Task: estimate the PBE result for orthorhombic Li2ScTa (Pmm2) (-0.75% strain applied along the [100] axis).
Answer: mean Fermi velocity 3.396 10⁵ m/s

Task: estimate the PET-MAD-S 1.6 (machine-learned potential) result for ScVMo2 (P2/m).
Answer: shear modulus (Hill average) 61.61 GPa, Young's modulus (Hill average) 164.2 GPa, Poisson's ratio (Hill average) 0.333, longitudinal speed of sound in a polycrystal 5.766 km/s, transverse speed of sound in a polycrystal 2.889 km/s and elastic Debye temperature 381.4 K

Task: estimate the PET-MAD-S 1.6 (machine-learned potential) result for rhombohedral GeN8Si4Sn (R3m).
Answer: energy of formation -0.64 eV/atom

Q: What does GW (G₀W₀@PBEsol) give for Pb2ZrTiO6 (P4mm)?
A: The theoretical band gap is 2.96 eV.

Q: What does PET-OMat-S (machine-learned potential) give for zincblende CdS?
A: The bulk modulus is 54 GPa.
Experimentally, CdS (hexagonal, P63mc) has a bulk modulus of 59 GPa (293 K, polycrystal average from single-crystal data).

Task: estimate the r2SCAN+D3(BJ) result for VPtS4 (P2/m) (at 2 GPa).
Answer: theoretical band gap 0.00 eV

Q: What does PBEsol give for rhombohedral AlBiO6Sc2 (R3) (+2% strain applied along the [0001] axis)?
A: The energy relative to the unstrained cell is 2.194 meV/atom and the uniaxial stress, positive in tension is 3.103 GPa.

Q: What does rSCAN give for Ba2MnMoO6 (Fm-3m) (+4.5% biaxial strain in the (001) plane)?
A: The net moment is 0.44 μB/atom.

Q: What does r2SCAN give for cubic HgPt3 (Pm-3m) (ε_biax = -0.8% in the (111) plane)?
A: The lowest optical phonon at the zone centre (negative if imaginary) is 95.97 cm⁻¹.

Task: estimate the PET-MAD-S 1.6 (machine-learned potential) result for SnSi4C3Ge2 (P3m1).
Answer: volume 15.3 Å³/atom

Q: What does PET-MAD-S 1.6+D3(BJ) (machine-learned potential) give for monoclinic In4SSe3 (Cm)?
A: The volume is 28.5 Å³/atom.

Q: What does PBE give for YGaN2 (P3m1)?
A: The energy of formation is -0.87 eV/atom.

Q: What does optB88-vdW give for monoclinic MoN2W (Cc)?
A: The density of states within about 0.4 eV of the Fermi level is 0.349 states/eV per atom.

Q: What does PBE give for B2 GaRu (at the lattice parameters of RuAl)?
A: The density of states within about 0.2 eV of the Fermi level is 0.884 states/eV per atom and the mean Fermi velocity is 4.851 10⁵ m/s.

Task: estimate the LDA result for wurtzite MgTe (P6_3mc) (ε_biax = +2% in the (0001) plane).
Answer: energy relative to the unstrained cell 4.696 meV/atom and mean in-plane stress, positive in tension 1.177 GPa

Q: What does r2SCAN+D3(BJ) give for monoclinic AsNbS4 (Cm)?
A: The density of states within about 0.2 eV of the Fermi level is 0.083 states/eV per atom.

Q: What does PBEsol give for purple plague (AuAl2) (Fm-3m)?
A: The density of states within about 0.2 eV of the Fermi level is 0.303 states/eV per atom and the mean Fermi velocity is 10.88 10⁵ m/s.

Q: What does r2SCAN give for hexagonal AlBiLa2O6 (P-6m2) (at the lattice parameters of La2YAlO6)?
A: The mean distance to the nearest neighbour is 2.121 Å and the mean distance from the Bi site to its 5 nearest neighbours is 2.242 Å.

Q: What does PBEsol give for rhombohedral CNZr2 (R-3m)?
A: The theoretical band gap is 0.00 eV.

Task: estimate the r2SCAN result for orthorhombic HfMo2N4Zr (Pmm2) (ε_biax = -1% in the (001) plane).
Answer: longest distance from N to its first shell of neighbours 2.237 Å and strain normal to the (001) plane 0.615 %

Task: estimate the LDA result for a freestanding sheet of Bi3N4.
Answer: density of states within about 0.2 eV of the Fermi level 0.598 states/eV per atom

Q: What does MACE-MPA-0 (machine-learned potential) give for orthorhombic AlAsIrPt (Pmn2_1)?
A: The volume is 16.0 Å³/atom.

Task: estimate the LDA result for trigonal C2SiTi (P3m1) ((0001) plane strained biaxially by +3%, remaining dimensions unchanged) (remark: doubtful).
Answer: mean electron mass 0.83 m_e

Q: What does CHGNet 0.3.0 (machine-learned potential) give for tetragonal NiO4Pr2 (I4/mmm)?
A: The volume is 14.2 Å³/atom.
Experimentally, NiO4Pr2 (Cmce) has a volume of 13.16 Å³/atom (diffraction).